silver cobalt fluoride AgCoF3 (C2/m); HSE06 hybrid DFT; calculated bandgap: 2.76 eV
Tl2V5O13 (I4mm); HSE06 hybrid DFT; calculated bandgap: 2.56 eV
cobalt iron sulfide Co3FeS4 (P-43m); HSE06 hybrid DFT; calculated bandgap: 0.41 eV
Ca2Ni3ZnP4 (P-4m2); r2SCAN meta-GGA; calculated bandgap: 0.00 eV
rubidium potassium beryllium oxide Rb4K2Be2O5 (C2/m); HSE06 hybrid DFT; calculated bandgap: 3.65 eV
potassium thorium oxide K4ThO4 (C2/m); HSE06 hybrid DFT; calculated bandgap: 2.59 eV
MgCo4(P2O7)4 (P1); HSE06 hybrid DFT; calculated bandgap: 0.96 eV
Ho3TaO7 (C2221); HSE06 hybrid DFT (remark: 4f levels left out); calculated bandgap: 5.11 eV
CaSiN2 (Cmce); HSE06 hybrid DFT; calculated bandgap: 3.42 eV [measured: CaSiN2 (orthorhombic, Pbca): optical gap 4.16 eV (powder, diffuse reflection spectrum)]
Cs2NaUOF5 (I4mm); r2SCAN+U; calculated bandgap: 2.25 eV
CsPrSiTe4 (P21/m); HSE06 hybrid DFT (remark: 4f levels left out); calculated bandgap: 1.61 eV
rubidium strontium uranium sulfide Rb3Sr2US6 (C2/m); HSE06 hybrid DFT; calculated bandgap: 2.82 eV
K4O(NO2)2 (Ccce); HSE06 hybrid DFT; calculated bandgap: 1.48 eV
sodium platinum rhodium oxide Na4Pt3RhO8 (C2/m); HSE06 hybrid DFT; calculated bandgap: 1.17 eV
KTlHgSnTe4 (I222); HSE06 hybrid DFT; calculated bandgap: 1.36 eV
nickel zinc germanide Ni3Zn2Ge (Cmmm); HSE06 hybrid DFT; calculated bandgap: 0.00 eV
SrPt2GeSb (P21/m); r2SCAN meta-GGA; calculated bandgap: 0.00 eV
C4H6N7NaO2 (P21/c); HSE06 hybrid DFT; calculated bandgap: 5.03 eV
BaZnNpO5 (C2/c); r2SCAN meta-GGA; calculated bandgap: 1.93 eV
lithium niobium oxide Li15Nb16O48 (R3); HSE06 hybrid DFT; calculated bandgap: 0.00 eV
lanthanum gallium oxide LaGaO3 (I4/mcm); GW (G₀W₀@r2SCAN); calculated bandgap: 5.28 eV [measured: LaGaO3 (Pnma): band gap 4.4 eV]
KV3O7 (C2/m); HSE06 hybrid DFT; calculated bandgap: 2.24 eV
Mg-Pd-Au compound MgPd4Au (Cmmm); r2SCAN meta-GGA; calculated bandgap: 0.00 eV
manganese vanadium iodide Mn2VI6 (C2/m); r2SCAN+U+rVV10; calculated bandgap: 2.54 eV